Calculated properties

In the lab, V2O5 (layered V2O5 (PDF 41-1426), Pmmn) shows a highest zone-centre phonon of 996 cm⁻¹ (powder, operando Raman spectroscopy). PBEsol, harmonic gives V2O5 (space group Cc) a lowest Γ-point optical phonon frequency (PBEsol, negative if imaginary) of 63 1/cm, a highest Γ-point phonon frequency without LO-TO splitting (PBEsol) of 1057 1/cm, a minimum phonon wavenumber over wave vectors that double the unit cell (DFT-PBEsol, negative when imaginary) of 40 1/cm and a maximum lattice vibrational frequency at the PBEsol level of 1060 1/cm. r2SCAN+rVV10 gives magnesium germanium phosphide (space group P4_12_12, tetragonal) a magnetic moment per atom of 0.00 μB per atom. Experiment gives Rb2PtS2 (Immm) a volume of 26.33 Å³/atom (diffraction). GGA-PBE predicts that Rb2PtS2 (space group Immm) has a volume per atom of 27.2 A^3/atom. r2SCAN+rVV10 gives Pb2OsBr6 (space group Fm-3m, cubic) a magnetic moment per atom of 0.00 μB per atom. the learned potential PET-MAD, at its own relaxed structure and not DFT's predicts that Ca7As3 (space group P6_3mc, hexagonal) has an equilibrium volume predicted by a machine-learned interatomic potential of 29.79 A^3/atom, a formation energy from a machine learning potential at its own optimized geometries of -1.017 eV/atom and a ΔE_MLIP vs. competing phases (all phases MLIP-relaxed) of 20 meV per atom. r2SCAN+rVV10 gives calcium antimonide (space group I-4, tetragonal) (no spin) a calculated minimum direct band gap of 1.64 eV. r²SCAN gives VNiPd2 (space group P4/mmm, tetragonal) a formation energy from the elements of -0.19 eV/atom. HSEsol predicts that RbBiHf2O6 (space group R3, rhombohedral) has a calculated bandgap energy of 4.89 eV. r2SCAN+rVV10 gives WCoSi (space group Pnma, orthorhombic) a magnetic moment per atom of 0.00 μB per atom. r²SCAN gives CuF6 (space group R-3, rhombohedral) a formation energy from the elements of -0.66 eV/atom. r2SCANh predicts that HgSi2O5 (space group C2) has a formation energy from the elements of -2.35 eV/atom. r²SCAN gives SrZrN2 (space group R-3m) (no spin) a shear modulus of elasticity of 117 GPa and a Young's modulus of elasticity of 282 GPa. HSE predicts that double perovskite NaBa2IO6 has a magnetic moment per atom of 0.00 μB per atom. GGA-PBE gives Mn3F8 (space group P-1, triclinic) a crystal density of 3.39 g/cc, an E_hull (compound itself excluded from the hull) of 19 meV per atom and a cohesive energy of the solid of 4.31 eV/atom. When SnBr2 (Pnma) is measured, the band gap is 3.4 eV. HSE predicts that SnBr2 (space group Pmn21) has a calculated bandgap energy of 2.96 eV. r²SCAN predicts that Ti3SnB4 (space group R-3m, rhombohedral) has a bulk modulus K of 187 GPa.